Calculated properties

Calculations on rhombohedral bismuth indium fluoride (BiInF6) (No. 148) with DFT-HSE06 (remark: doubtful: it relaxed to a cell whose proportions differ from the given one's by over 8%) yield a cell volume per atom of 19.6 Å^3/atom. With rev-vdW-DF2, we obtain for alpha-CO (P213) (at 1 GPa) a cell volume per atom of 17.9 Å^3/atom. Calculations on rhombohedral ordered Ge0.8Sn0.2S0.2Te0.8 (No. 166) (at p = 2 GPa) with DFT-r2SCAN yield a cell volume per atom of 25.2 Å^3/atom. With PET-MAD-S 1.6 (machine-learned potential), we obtain for orthorhombic copper cadmium tin telluride (Cu2CdSnTe4) (No. 39) a cell volume per atom of 30.5 Å^3/atom. Calculations on tetragonal Nb-Ag compound Nb5Ag2 (No. 139) ((110) biaxial strain, ε = +2.4%) with PET-OMat-S (machine-learned potential) yield a cell volume per atom of 18.6 Å^3/atom. With r²SCAN+rVV10, we obtain for trigonal In2B4PSb5 (No. 156) ((0001) biaxial strain, ε = -1.5%) a cell volume per atom of 21.4 Å^3/atom. With SevenNet-l3i5+D3(BJ) (machine-learned potential), we obtain for hexagonal aluminum sulfide (AlS) (No. 194) a cell volume per atom of 21.3 Å^3/atom. As measured, Ge (Fd-3m) has a volume of 22.64 Å³/atom (298 K, diffraction). Calculations on hexagonal Ge (No. 191) with DFT-HSE06 yield a cell volume per atom of 18.8 Å^3/atom.